DFT results

Formula & Symmetry & System & Functional & Remark & Result & measured \\
\hline
PS₂Se₃Y₆ & C2/m & neutral nitrogen at an interstitial site, 36-atom cell, from the pure elements & DFT-PBEsol & - & E_f 0.0 eV & - \\
NSi₃Ta₅ & P6₃/mcm & neutral silicon vacancy, 36-atom cell & r2SCAN+SOC & - & electronic density of states near the Fermi level (within about 0.4 eV) 0.400 states/eV per atom & - \\
As₂BaGe(1 1 0) slab & I4̄2d & 10.5 Å film & DFT-HSE06 & - & surface energy γ 0.4 J m-2 & - \\
AsF₆HK₂ & P1 & neutral fluorine vacancy (site 2 of 6), 30-atom cell & N12 & - & net magnetic moment of the simulation cell (spin only) 1 Bohr magnetons; maximum local spin moment 0.414 Bohr magnetons & - \\
Co₂Si₂Zr & I4/mmm & germanium on the silicon site, 1 in 10 & DFT-r2SCAN & - & substitution energy 0.8 eV & - \\
Al₉Cu₂Pt₄ & P3m1 & neutral platinum vacancy (site 1 of 4), 45-atom cell & DFT-PBEsol & - & electronic density of states near the Fermi level (within about 0.4 eV) 0.204 states/eV per atom & - \\
Al₄AsInP₄(112̄0) slab & R3m & 5.9 Å film & DFT-r2SCAN & - & ionization potential 5.7 eV & - \\
FeRuTi₆ & - & (100)-oriented film, about 11 Å thick ({110} on the underlying tetragonal axes) & DFT-PBEsol & - & vacuum work function 4.2 eV & - \\
NiPd₂Sc & P4/mmm & copper on the nickel site, 25% Cu & MGGAC & - & electronic density of states near the Fermi level (within about 0.4 eV) 0.526 states/eV per atom; spin polarization near EF -39.85 %; net magnetic moment of the simulation cell (spin only) 0.772 Bohr magnetons; maximum local spin moment 0.364 Bohr magnetons & - \\
NiPt₃Si₄Zr₂ & P4̄m2 & palladium on the nickel site, 1 in 4 & DFT-r2SCAN & - & substitution energy 0.2 eV & - \\
Ge₂Hf₂V & P4/mbm & - & LAK & doubtful: it includes the strain energy of another functional's geometry & E_f -0.6 eV/atom & - \\
Rh₃Sc(3 1 1) slab & Pm3̄m & 4.7 Å film & HISS & doubtful: it includes the strain energy of another functional's geometry & surface energy γ 2.4 J m-2 & - \\
rock-salt InSe & Fm3̄m & - & optB88-vdW & - & B0 51 GPa & bulk modulus = 51.2 GPa (rock-salt, high-pressure phase, equation of state extrapolated to zero pressure, powder XRD) \\
Co₃Mn & I4/mmm & - & MEAM (force field) & - & B0 189 GPa & - \\
CdMgPb₂Se₆Sn₂ & C2 & - & vdW-DF-cx & doubtful: it includes the strain energy of another functional's geometry & E_f -0.7 eV/atom & - \\
Bi₂Hf₅In₂Zr₃ & Imm2 & - & DFT-r2SCAN & - & E_f -0.2 eV/atom & - \\
BGaInP₃(0 1 0) slab & Cm & 3.7 Å film & DFT (LDA) & doubtful: it includes the strain energy of another functional's geometry & surface energy γ 0.7 J m-2 & - \\
Sc₂Se₂Te & Immm & - & SG4 & - & isotropic shear modulus μ (Hill approximation) 30.19 GPa; E_VRH 73.96 GPa; Voigt-Reuss-Hill Poisson ratio ν_VRH 0.225; longitudinal wave speed cL in a polycrystal 4.181 km/s; transverse elastic wave velocity in the polycrystal 2.491 km/s; θD from elastic constants 278.4 K & - \\
Se₂Ti & P6₃/mmc & 2D sheet, 1 layer & HSE06+D3(BJ) & doubtful: it includes the strain energy of another functional's geometry & E_f -1.1 eV/atom & - \\
NaCl-type SbU & - & - & DFT-r2SCAN & - & volume 32 Å3/atom & volume = 29.66 Å³/atom (diffraction) \\
Ba2Y2O5 & C2/m & (010) surface, 4.3 Å film & DFT-HSE06 & - & surface energy γ 0.5 J m-2 & - \\
Fr₂RbSb(0001) slab & P6₃/mmc & 12.0 Å film & PET-MAD-S 1.6 (machine-learned potential) & - & surface energy γ 0.1 J m-2 & - \\
K5Na3O4 & Imm2 & - & DFT-PBEsol & - & me* 0.35 mₑ & - \\
Ag₅Se₄Sr(1 0 0) slab & Immm & 4.2 Å film & DFT-HSE06 & - & vacuum work function 5.2 eV & - \\